Formula & Symmetry & Case & Method & Remark & Result & lab value \\
\hline
IrSbTe & #198 & - & HSE06 & - & theoretical least direct gap 1.60 eV & - \\
K3Ag2Cl5 & Imm2 & - & HSE06 & - & theoretical band gap 4.10 eV & - \\
lanthanum tungsten oxide (La6WO12) & #148 & - & r2SCAN & - & density 6.59 g/cm³; energy above competing phases -14 meV/atom; cohesive energy 6.96 eV/atom & - \\
GaPO4 & #82 & - & r2SCAN+rVV10 & - & density 3.18 g/cm³; energy above competing phases 20 meV/atom; cohesive energy 5.32 eV/atom & GaPO4 (trigonal, P3121): density 3.567 g/cm³ \\
neodymium titanium niobium oxide (NdTiNbO6) & #33 & - & r2SCAN & - & formation energy -3.38 eV per atom & - \\
PdBO2 & #166 & - & r2SCAN & - & formation energy -1.02 eV per atom & - \\
Sr3As8P6 & P21/c & - & HSE06 & - & theoretical least direct gap 1.98 eV & - \\
potassium palladium carbide (K2PdC2) & #71 & gap: HSE06, wavelength: 589, thickness: 500 & an independent-particle absorption spectrum (r2SCAN, shifted to HSE06's gap) & - & theoretical height of the onset of absorption above the band gap 0.00 eV; spread of the onset of absorption between polarisations 0.69 eV; absorption coefficient at 589 nm 0.00 per μm; limiting solar efficiency of a film 500 nm thick 20.4 % & - \\
Sr3Se2O6Cl2 & #5 & - & r2SCAN & - & net magnetic moment 0.00 μB per atom & - \\
MgWB4 & Cmmm & - & r2SCAN & - & formation energy -0.17 eV per atom & - \\
ThSi & Fm-3m & - & r2SCAN & - & phonon-limited resistivity at 300 K along the best direction in r2SCAN 31.18 μΩ cm; ratio of the highest to the lowest resistivity by direction in r2SCAN 1; phonon-limited resistivity at 77 K by Ziman's formula in r2SCAN 3.86 μΩ cm; rise of the phonon-limited resistivity with temperature at 300 K in r2SCAN 0.382 % per K; Drude lifetime of the electrons at 300 K in r2SCAN 53.8 fs; plasma energy in r2SCAN 1.71 eV & - \\
wolframite-type TaScO4 & - & - & r2SCAN & - & theoretical band gap 4.66 eV & - \\
Ta2AlC MAX phase & P63/mmc & - & r2SCAN & - & spin polarisation of the current, negative for the minority spin 0.0 %; lowest plasma frequency of any direction 2.49 eV; highest plasma frequency of any direction 5.96 eV; resistivity times mean free path 14.0 10⁻¹⁶ Ω m²; resistivity times mean free path, along the best axis 10.3 10⁻¹⁶ Ω m²; resistivity times mean free path, along the worst axis 47.6 10⁻¹⁶ Ω m² & - \\
Cs3NbO8 & #121 & - & r2SCAN & without LO-TO splitting & highest zone-center phonon frequency 908 cm⁻¹ & highest zone-centre phonon 835 cm⁻¹ (powder, room-temperature Raman) \\
lithium copper tantalum oxide (Li2CuTaO4) & #13 & - & HSE06 & - & theoretical band gap 3.39 eV & - \\
Bi2MoO6 & Aea2 & - & r2SCAN+rVV10 & - & density 8.22 g/cm³; energy above competing phases -31 meV/atom; cohesive energy 4.93 eV/atom & Bi2MoO6 (koechlinite, Pca21): density 8.281 g/cm³ (X-ray density) \\